r²SCAN gives RuSeS (Pmn2<sub>1</sub>) a cell volume per atom of 16.9 Å³/atom.
r²SCAN, with a core hole predicts that Cs<sub>3</sub>C<sub>14</sub> (C2/m) (element: C) has a mean C 1s BE (with core hole) of 284.63 eV and a range of C 1s core-level binding energies across sites of 0.07 eV.
r²SCAN gives Mg3B4 (Immm) a cell volume per atom of 11.0 Å³/atom.
the study of adsorption in HSE06+D4 (starting from r²SCAN's structures) predicts that the (100) surface of Ti2ON (I41/amd) has an energy change on hydrogen adsorption using the HSE06 hybrid functional with Grimme's D4 dispersion of -0.34 eV.
r²SCAN gives CuAlSi<sub>2</sub>P<sub>4</sub> (I-4) an ε<sub>∞</sub> (r2SCAN) of 10.42.
r²SCAN predicts that Zr<sub>8</sub>Pb<sub>5</sub>C<sub>6</sub> (P-6m2) has a total magnetic moment per atom of 0.00 Bohr magnetons per atom.
RPBE gives the (001) surface of ScTi3C3N (P4/nmm) (slab: large) an energy of hydrogen adsorption with the revised Perdew–Burke–Ernzerhof (RPBE) functional of -0.24 eV.
r²SCAN+U gives MgNi<sub>2</sub>O<sub>4</sub> (Pmma) a shear modulus of 93 GPa and an E of 232 GPa.
r²SCAN+U predicts that LiCoV<sub>4</sub>O<sub>8</sub> (Imm2) has a cell volume per atom of 10.4 Å³/atom.
r²SCAN predicts that the (1 0 0) surface plane of Ba<sub>4</sub>Pm<sub>2</sub>Cu<sub>5</sub>TaO<sub>14</sub> (P4/mbm) (remark: 4f levels left out) has an ionization potential (IP) of 4.92 eV.
the study of doping limits (r²SCAN+rVV10, against HSE06's band edges) predicts that GaAlS2 (R3m) has a p-type doping limit relative to the valence band maximum of -0.05 eV, an n-type Fermi-level pinning position below the conduction band edge of -0.25 eV and a minimum of the electron and hole doping limits of -0.25 eV.
GGA-PBEsol gives Y6PtCu23Zn6 (P3m1) a cell volume per atom of 14.3 Å³/atom.
Experimentally, Li3N (P6/mmm) has a density of 1.27 g/cm³. HSE predicts that β-Li<sub>3</sub>N has a calculated smallest direct gap of 3.34 eV, a ρ of 1.74 g/cm³ and a ΔE vs. competing phases of -261 meV per atom.
r²SCAN gives Ca<sub>6</sub>Ni<sub>16</sub>Si<sub>7</sub> (Fm-3m) a maximum atomic magnetic moment μ<sub>max</sub> of 0.21 Bohr magnetons, a magnetization of 0.08 T, an absolute value of the spin polarization at E<sub>F</sub> of 19 % and an energy of the lowest non-ferromagnetic order relative to the ferromagnetic state of 16 meV per magnetic atom.
r²SCAN predicts that Nb<sub>32</sub>Ge<sub>15</sub>B (Cm) has a cell volume per atom of 16.9 Å³/atom.
r²SCAN predicts that ZrCu<sub>2</sub>P<sub>2</sub> (Pnma) has a heat of formation of -0.62 eV/atom.
HSE gives Sb<sub>4</sub>SiTe<sub>7</sub> (P-3m1) a calculated smallest direct gap of 0.53 eV and a calculated fundamental gap including spin–orbit effects of 0.12 eV.
r²SCAN gives Au<sub>2</sub>Zr<sub>6</sub>N<sub>5</sub> (R-3m) a cell volume per atom of 13.9 Å³/atom.
r²SCAN+rVV10 predicts that La4CoNi3Al4 (Pmc21) has a total magnetic moment per atom of 0.00 Bohr magnetons per atom.
r²SCAN predicts that Hf<sub>4</sub>TlGaPbN<sub>2</sub> (P3m1) has a shear modulus of 72 GPa and an E of 183 GPa.
r²SCAN predicts that Rb<sub>6</sub>K<sub>12</sub>Tm<sub>6</sub>RhV<sub>11</sub>O<sub>48</sub> (P31m) has a heat of formation of -2.73 eV/atom.
r²SCAN predicts that Cd2CoMnSi2O10 (P-1) has a heat of formation of -2.00 eV/atom.
HSE predicts that LuScO3 (P63cm) has a calculated energy gap of 4.72 eV.
the study of a defect (r²SCAN+rVV10, against HSE06's band edges) predicts that an antimony substitutional on tellurium in chalcopyrite LiInTe<sub>2</sub> has a defect formation energy at mid-gap under the most favorable growth conditions of 1.01 eV.
r²SCAN predicts that Sr<sub>2</sub>ScNbO<sub>6</sub> (P2<sub>1</sub>/c) has a ρ of 5.19 g/cm³, a ΔE vs. competing phases of -64 meV per atom and an E<sub>coh</sub> per atom of 6.53 eV/atom.
r²SCAN+U+rVV10 predicts that Na<sub>2</sub>Co<sub>5</sub>O<sub>10</sub> (P1) has a heat of formation of -1.22 eV/atom.
the study of a defect (r²SCAN+rVV10, against HSE06's band edges, with one trapped carrier's self-interaction removed) gives a phosphorus substitutional on sulfur in CdZn<sub>2</sub>Be<sub>2</sub>S<sub>5</sub> (P1) a defect formation energy at mid-gap under the most favorable growth conditions of 0.75 eV.
r²SCAN+rVV10 predicts that Eu<sub>3</sub>Zn<sub>2</sub>Sb<sub>4</sub> (C2/m) has a shear modulus of 29 GPa and an E of 71 GPa.
HSE gives SiS2 (C2/c) a calculated smallest direct gap of 4.37 eV.
In experiments on Bi2Zr2O7 (defect fluorite, Fm-3m), the band gap is 2.27 eV (powder, UV-Vis-NIR diffuse reflectance). HSEsol gives Bi<sub>2</sub>Zr<sub>2</sub>O<sub>7</sub> (Fd-3m) a calculated smallest direct gap of 3.91 eV, a ρ of 7.91 g/cm³ and a ΔE vs. competing phases of 81 meV per atom.
r²SCAN gives the (1 1 1) surface plane of spinel MnTi<sub>2</sub>O<sub>4</sub> an E<sub>vac</sub> − E<sub>F</sub> of 3.57 eV.
r²SCAN predicts that TaMnGa4Al2 (P-4m2) has a ρ of 7.71 g/cm³, a ΔE vs. competing phases of 60 meV per atom, an E<sub>coh</sub> per atom of 3.91 eV/atom and a Fermi-level density of states of 0.20 per eV per atom.